DFT results

[DFT-r2SCAN] intermetallic Ni4AuIn3 (#123): heat of formation = -0.09 eV atom⁻¹
[AM05] intermetallic Zr3Rh (#223): heat of formation = -0.33 eV atom⁻¹
[SCAN+rVV10] rubidium gallium telluride RbGaTe2 (#140): heat of formation = -0.77 eV atom⁻¹
[DFT-PBEsol] LiH3N3C3O3Cl (#160): heat of formation = -0.93 eV atom⁻¹
[DFT-HSE06] ordered Sc0.25In0.5Al0.25N (#25): heat of formation = -0.59 eV atom⁻¹
[DFT-r2SCAN] strontium indium aluminum germanide SrInAlGe2 (#156): heat of formation = -0.42 eV atom⁻¹
[vdW-DF-cx] scandium indium silicide Sc3In4Si2 (#189): heat of formation = -0.29 eV atom⁻¹
[optB88-vdW] intermetallic RuPt2Zn (#123): heat of formation = -0.15 eV atom⁻¹
[r²SCAN-L] intermetallic AgAu3Sn (#8) (remark: doubtful: it includes the strain energy of another functional's geometry): heat of formation = -0.02 eV atom⁻¹
[DFT-PBEsol] intermetallic La3TlZn2 (#164): heat of formation = -0.32 eV atom⁻¹
[PET-OMAD-S (machine-learned potential)] ScAlN2 (Pmmn): heat of formation = -1.66 eV atom⁻¹
[PET-MAD-S 1.6 (machine-learned potential)] ordered LiIn0.5Al0.5Se1.5S0.5 (#8): heat of formation = -1.19 eV atom⁻¹
[BEEF-vdW] intermetallic CuAg4Sn (#12): heat of formation = 0.05 eV atom⁻¹
[optB88-vdW] intermetallic NbPt6Sn (#123): heat of formation = -0.48 eV atom⁻¹
[DFT-PBEsol] rubidium silver titanium fluoride RbAgTiF6 (#149): heat of formation = -2.79 eV atom⁻¹
[LAK] intermetallic Pt2Ag3Au3 (#69) (remark: doubtful: it includes the strain energy of another functional's geometry): heat of formation = 0.00 eV atom⁻¹
[DFT-PBEsol] intermetallic MoTi8 (#139): heat of formation = 0.04 eV atom⁻¹
[DFT-r2SCAN] LiInSnTe3Se (#1): heat of formation = -0.57 eV atom⁻¹
[DFT-PBEsol] ordered Ba0.5Ca0.5S2 (#13): heat of formation = -1.42 eV atom⁻¹
[PET-OMAD-S (machine-learned potential)] strontium disilicide (SrSi2) (#62): heat of formation = -0.36 eV atom⁻¹ [experiment: SrSi2 (I41/amd): formation enthalpy -120.9 kJ/mol (298 K, Knudsen effusion mass spectrometry and weight loss)]
[DFT-HSE06] Al3B2As5 (#119) (remark: doubtful: it includes the strain energy of another functional's geometry): heat of formation = -0.25 eV atom⁻¹
[DFT-r2SCAN] intermetallic CsAg2Bi (#59): heat of formation = -0.20 eV atom⁻¹
[r²SCAN+D3(BJ)] Cs2SrPbCl6 (Fm-3m) (remark: doubtful: it includes the strain energy of another functional's geometry): heat of formation = -2.24 eV atom⁻¹
[DFT-HSE06] mercury lead selenide HgPb3Se4 (#215): heat of formation = -0.34 eV atom⁻¹
[MS2] yttrium ruthenium gallium silicide YRu2GaSi (#107): heat of formation = -0.61 eV atom⁻¹
[r²SCAN+D3(BJ)] gallium aluminum antimonide Ga3Al4Sb7 (#160): heat of formation = -0.22 eV atom⁻¹
[PET-OMat-S (machine-learned potential)] intermetallic RuZn2Ga (#194): heat of formation = -0.08 eV atom⁻¹
[PET-OMAD-S (machine-learned potential)] intermetallic PdAu (#164): heat of formation = -0.01 eV atom⁻¹
[DFT-r2SCAN] nickel cobalt silicide NiCo2Si2 (#156): heat of formation = -0.27 eV atom⁻¹
[DFT-HSE06] intermetallic PtAgCu3 (#160): heat of formation = -0.03 eV atom⁻¹
[DFT-PBEsol] potassium sodium silver fluoride K2NaAgF6 (#225) (remark: doubtful: a missing or small moment may come from starting with too little spin, or none): heat of formation = -2.08 eV atom⁻¹
[DFT-HSE06] hafnium ruthenium nickel silicide HfRuNiSi2 (#119): heat of formation = -0.84 eV atom⁻¹